crystal	symmetry	case	theory	remark	result	experimental value
Co3 Cu1 Ni2	P4/mmm, no. 123	-	DFT (LDA)	-	N(E) within ~0.2 eV of E$_{F}$ 1.183 states/eV per atom; near-E$_{F}$ spin polarization -71.70 %; highest spin moment of any atom 1.612 μ_B	-
Ga1 In1 P2	P3m1, no. 156	at 1 gigapascals	DD-r2SCANH	-	computed minimum direct band gap 1.549 eV	Ga0.5In0.5P (alloy, F-43m) at ambient pressure: band gap 1.9 eV (298 K, direct, random alloy (disordered Ga/In))
Cr1 Cu5	P4/mmm, no. 123	-	DFT-r2SCAN	not the ground state; doubtful	N(E) within ~0.2 eV of E$_{F}$ 0.501 states/eV per atom	-
Pb2Zn2STe3	Pm	-	DFT (LDA)	-	min. optical phonon freq. at Γ (imag. as negative) 32.94 cm^-1	-
O3 Rb2 Te1	P321, no. 150	-	DFT-HSE06	-	computed energy band gap 4.73 eV	-
α-Ti	-	(10$\bar{1}$0) in-plane biaxial strain of +1.2%	DFT-HSE06	-	computed energy band gap 0.00 eV	unstrained Ti (P63/mmc): band gap 0 eV (a metal, no gap)
PB3O6	C2	-	DFT-PBEsol	-	effective mass of electrons 1.61 m_0	-
Al4 S3 Se1	Cm, no. 8	-	HSE06+D3(BJ)	-	computed minimum direct band gap 1.860 eV; hole effective mass (harmonic mean over directions) 0.526 m_0; modulus of rigidity (Hill average) 22.82 GPa; Hill Young's modulus E$_{H}$ 57.25 GPa; ν (Hill average) 0.254	-
MgZnHfTiN4	P2/m	-	DFT-PBEsol	doubtful: the cell and its end members may not have kept one structure	mixing enthalpy with respect to P2/m Mg$_{2}$HfTiN$_{4}$ and P2/m Zn$_{2}$HfTiN$_{4}$ -8.905 meV/atom	-
Ba1 Pd1 Si2 Sn1	I4mm, no. 107	shear strain of +4.5% between the [001] and [110] directions	DFT-HSE06	-	computed energy band gap 0.00 eV	-
CaAuMnSi2	I-4m2	-	N12	-	min. optical phonon freq. at Γ (imag. as negative) 126.5 cm^-1	-
K3 Pb1 Se3	C2/m, no. 12	-	DFT-PBEsol	doubtful	mean high-frequency relative permittivity 6.502; direction-averaged n(0) 2.550	-
In1 Sc1 Se2	P6$_{3}$/mmc, no. 194	(0001) in-plane biaxial strain of +2%	DFT-r2SCAN	-	min. optical phonon freq. at Γ (imag. as negative) 34.80 cm^-1	-
Nb5WSn2	P-4m2	-	r2SCAN+SOC	-	formation enthalpy -0.16 eV/atom	-
Ba2SrCaO4	P2/m	+5.4% shear strain between [100] and [010]	DFT-r2SCAN	-	min. optical phonon freq. at Γ (imag. as negative) 38.14 cm^-1; mean high-frequency relative permittivity 3.790; direction-averaged n(0) 1.947	-
NaNbF6	Fm-3m	-	DFT-r2SCAN	-	V/N 18.0 Å3/atom	-